How well do first-principles methods describe V5Ge3 (I4/mcm)?

### Formation energy
| source | value | notes |
|---|---|---|
| OFR2 | -0.393 eV/atom | calculated |
| BLYP | -0.197 eV/atom | calculated |
| hybrid DFT (HSE06) | -0.56 eV/atom | calculated |
| r²SCAN+rVV10 | -0.444 eV/atom | calculated |
| BEEF-vdW, with its ensemble's spread | -0.338 eV/atom | calculated |
| vdW-DF-cx | -0.426 eV/atom | calculated |
| RPA, on the r²SCAN structure | -0.39 eV/atom | calculated |
| optB86b-vdW | -0.392 eV/atom | calculated |
| DFT-PBE | -0.37 eV/atom | calculated |
| DFT-PBEsol | -0.436 eV/atom | calculated |
| PET-OMATPES (a learned potential that was trained on r²SCAN), at its own relaxed structure and not DFT's | -0.423 eV/atom | calculated |
| DFT (LDA) | -0.436 eV/atom | calculated |
| DFT (r2SCAN) | -0.422 eV/atom | calculated |
| revPBE | -0.354 eV/atom | calculated |
| measured | -331.8 kJ/mol, or -0.4299 eV/atom | formation enthalpy, tetragonal, 298 K |

### Lattice constant a
| source | value | notes |
|---|---|---|
| DFT-PBEsol | 9.47 Å | calculated |
| DFT (LDA) | 9.384 Å | calculated |
| DFT (r2SCAN) | 9.589 Å | calculated |
| r²SCAN0 | 9.836 Å | calculated |
| B3LYP | 9.784 Å | calculated |
| MS2 | 9.524 Å | calculated |
| PBE0 | 9.695 Å | calculated |
| hybrid DFT (HSE06) | 9.722 Å | calculated |
| vdW-DF-cx | 9.483 Å | calculated |
| DFT-PBE | 9.579 Å | calculated |
| r²SCAN+D3 | 9.514 Å | calculated |
| PBE+D3 | 9.459 Å | calculated |
| revTPSS | 9.485 Å | calculated |
| revPBE+D3 | 9.4 Å | calculated |
| measured | 9.566 Å | polycrystal, powder X-ray diffraction |
| measured | 9.55 Å | W5Si3 type |

### Band gap
| source | value | notes |
|---|---|---|
| r²SCAN+rVV10 | 0.00 eV | calculated |
| DFT-PBEsol | 0.00 eV | calculated |
| DFT (r2SCAN) | 0.00 eV | calculated |
| PW91 | 0.00 eV | calculated |
| DFT-PBE | 0.00 eV | calculated |
| measured | 0 eV | metallic, no gap |

### Lattice constant c
| source | value | notes |
|---|---|---|
| OFR2 | 4.784 Å | calculated |
| DFT (r2SCAN) | 4.825 Å | calculated |
| MS2 | 4.784 Å | calculated |
| r²SCAN-L | 4.82 Å | calculated |
| r²SCAN+D3 | 4.785 Å | calculated |
| DFT (LDA) | 4.732 Å | calculated |
| optB88-vdW | 4.832 Å | calculated |
| PBE0 | 4.841 Å | calculated |
| DFT-PBE | 4.845 Å | calculated |
| DFT-PBEsol | 4.781 Å | calculated |
| BEEF-vdW | 4.842 Å | calculated |
| AM05 | 4.772 Å | calculated |
| hybrid DFT (HSE06) | 4.838 Å | calculated |
| rev-vdW-DF2 | 4.811 Å | calculated |
| measured | 4.841 Å | polycrystal, powder X-ray diffraction |
| measured | 4.83 Å | W5Si3 type |